B2 nickel monoaluminide in Pm$\bar{3}$m, No. 221, -1.6% biaxial strain parallel to (111)
functional: DFT (LDA)
average volume per atom: 11 A^3/atom
experiment: unstrained NiAl (Pm-3m): volume = 11.96 Å³/atom (diffraction)

ZrTiSi$_{2}$ in Pmc2$_{1}$, No. 26
functional: CHGNet 0.3.0 (machine-learned potential)
average volume per atom: 17 A^3/atom

Eu$_{2}$FeSb$_{2}$ in P6$_{3}$mc, No. 186
functional: PBE+U
average volume per atom: 30 A^3/atom

B2 ScRu, -1.5% uniaxial deformation along [110]
functional: DFT-PBE
average volume per atom: 16 A^3/atom
experiment: unstrained ScRu (Pm-3m): volume = 16.43 Å³/atom (diffraction)